Simulation summary

| compound | symmetry | system | functional | remark | result | measured |
|---|---|---|---|---|---|---|
| CuIr3 | Cmmm, orthorhombic | uniaxially strained by +1.2% along [100] | HSE06 | - | lowest optical phonon at the zone centre (negative if imaginary) -30.20 cm⁻¹ | - |
| Gd2S3-type O3Sc2 | Pnma, orthorhombic | - | r2SCAN+D3(BJ)-ATM | without LO-TO splitting | top optical phonon 687 cm-1 | O3Sc2 (Ia-3): highest zone-centre phonon = 669 cm⁻¹ (powder, Raman) |
| Co2EuGe2 | I4/mmm, tetragonal | - | PBEsol+U | - | volume 16.5 Å³/atom | - |
| Cd3SeSnTe3 | P4/mmm, tetragonal | - | PBEsol | - | energy of formation -0.30 eV/atom | - |
| GaPPt5 | P4/mmm, tetragonal | uniaxially strained by -4.5% along [110] | r2SCAN+SOC | - | volume 14.8 Å³/atom | - |
| BaZnTe2O7 | Ama2 | at 5 GPa | r2SCAN+D3(BJ)-ATM | - | mean electronic relative permittivity 4.082; long-wavelength refractive index (mean over directions) 2.020 | - |
| Y2GaAl | P4/mmm | - | HSE06 | without LO-TO splitting | top optical phonon 230 cm-1 | - |
| HgPbSSe | P63mc, hexagonal | - | PET-OMat-S (machine-learned potential) | - | energy of formation -0.24 eV/atom | - |